1. monoclinic WMo<sub>2</sub>S<sub>6</sub> (space group Cm), 2D form, thickness of 2 layers: HSE06@PBE (remark: doubtful) ionization energy 5.49 eV
2. diamond (carbon), (111) surface plane, d<sub>slab</sub> = 18.6 Å, hydrogen termination: r²SCAN ionization energy 3.48 eV
3. monoclinic scandium tantalate(010) surface (space group C2/c), 16.2 Å slab: r²SCAN ionization energy 6.94 eV
4. In4Se3S, sheet: PBE (remark: doubtful) ionization energy 5.98 eV
5. hexagonal boron nitride (space group P-6m2), 2D form, 1 monolayer: r²SCAN ionization energy 6.06 eV
6. trigonal HfSeTe (space group P3m1), 2D form, 1 monolayer: r2SCAN+D3(BJ) ionization energy 4.93 eV
7. ScZnAlO4 (space group R3m), (11-20) surface, 4.8 Å film: LDA ionization energy 6.01 eV
8. rutile hafnium oxide(001) surface (space group P4<sub>2</sub>/mnm), 9.6 Å slab: HSE06@PBE ionization energy 7.27 eV
9. tetragonal PVO<sub>4</sub>(100) surface (space group I-4), 10.5 Å slab: WC ionization energy 6.55 eV
10. calcium fluoride, slab cut parallel to the (111) plane, thickness of about 9 Å, with substitution of the outermost F by Br: PBEsol ionization energy 7.47 eV
11. trigonal MoSSe (space group P-3m1), 2D form, thickness of 3 layers: PBE (remark: doubtful) ionization energy 4.64 eV
12. rutile (titanium dioxide), (110) surface plane, 9.7 Å slab: PBEsol ionization energy 7.44 eV; vs experiment: ionisation energy 8 eV ((110) face)
13. tetragonal bismuth oxyselenide(101) surface (space group I4/mmm), 3.7 Å slab: PBE ionization energy 4.96 eV; vs experiment: Bi2O2Se (I4/mmm): ionisation energy 5.1 eV (n-type, valence band level)
14. trigonal InAl<sub>2</sub>As<sub>3</sub>(11-20) surface (space group P3m1), 4.1 Å slab: PBE ionization energy 5.49 eV
15. Sb2SeSTe (space group P2/m, #10), 2D sheet, 3 layers: PBE+D3(BJ) ionization energy 5.26 eV
16. Pb5S3SeTe (space group R3m), (11-20) surface, 8.6 Å film: HSEsol ionization energy 5.01 eV
17. rhombohedral bismuth selenide (space group R-3m), 2D form, 1 monolayer: PBE+D3(BJ) ionization energy 5.91 eV
18. rhombohedral ordered Ga<sub>0.5</sub>Al<sub>0.5</sub>P(11-20) surface (space group R3m), 7.8 Å slab: PBE ionization energy 5.58 eV
19. trigonal In<sub>3</sub>PAs<sub>2</sub>(11-20) surface (space group P3m1), 4.3 Å slab: PBE ionization energy 5.12 eV
20. monoclinic ordered Mg<sub>0.5</sub>Zn<sub>0.5</sub>O(010) surface (space group C2/m), 6.1 Å slab: LDA ionization energy 5.27 eV
21. Pb2SSe (space group R-3m), (11-20) surface, 8.6 Å film: PBE ionization energy 4.69 eV
22. zinc-blende GaP (space group F-43m), (110) surface, 3.8 Å film: PBE ionization energy 5.65 eV; vs experiment: ionisation energy 5.95 eV ((110) face)
23. ordered Bi<sub>2</sub>Se<sub>0.5</sub>Te<sub>2.5</sub>, 2D form: r²SCAN ionization energy 5.53 eV
24. GeBiInTe4 (space group R3m), sheet, 2 layers: HSE06 (remark: doubtful) ionization energy 5.12 eV